Calculations on CNNb2 [Imma, no. 74] (uniaxial [100] strain of +1%, laterally clamped) with PET-OMat-S (machine-learned potential) yield an energy relative to the unstrained cell of 2.026 meV/atom and a uniaxial stress, positive in tension of 5.584 GPa.
With LDA, we obtain for Be3Cd3S5Se [P3m1, no. 156] (under uniaxial strain of +2% in the [0001] direction) a theoretical band gap of 1.23 eV.
With PET-OMat-S (machine-learned potential), we obtain for AlH2ScTe2 [Pmm2, no. 25] (at p = 16 GPa) (remark: doubtful: it relaxed to a cell whose proportions differ from the given one's by over 8%) a volume of 14.0 Å³ per atom.
Calculations on Ag3AuCl4 (silver gold chloride) [I4/mmm, no. 139] with PET-OMat-S (machine-learned potential) yield a shear modulus (Hill average) of 4.96 GPa, a Young's modulus (Hill average) of 14.25 GPa, an elastic constant C11 of 61.86 GPa, an elastic constant C12 of 56.57 GPa, an elastic constant C13 of 33.21 GPa and an elastic constant C33 of 29.37 GPa.
Calculations on ScNbO4 [P-4m2] with GW (G0W0 from LDA) yield a theoretical band gap of 3.12 eV. In the lab, ScNbO4 (monoclinic wolframite-type, P2/c) shows a band gap of 4.8 eV (powder, UV-vis diffuse reflectance).
Calculations on F3MoN3W [Cm, no. 8] (+2.4% biaxial strain in (100), no Poisson relaxation) with PET-OMat-S (machine-learned potential) yield an energy relative to the unstrained cell of 12.19 meV/atom and a mean in-plane stress, positive in tension of 4.592 GPa.
Calculations on O4SiTi [F-43m, no. 216] with PBEsol yield a lowest optical phonon at the zone centre (negative if imaginary) of 18.86 cm⁻¹, a mean electronic relative permittivity of 2.597, a long-wavelength refractive index (mean over directions) of 1.612 and a birefringence (extraordinary less ordinary index) of 0.000.
With MACE-MPA-0 (machine-learned potential), we obtain for orthorhombic tridymite (SiO2) [C2221] (+0.75% biaxial strain in the (001) plane) an energy relative to the unstrained cell of 0.353 meV/atom and a mean in-plane stress, positive in tension of 0.464 GPa.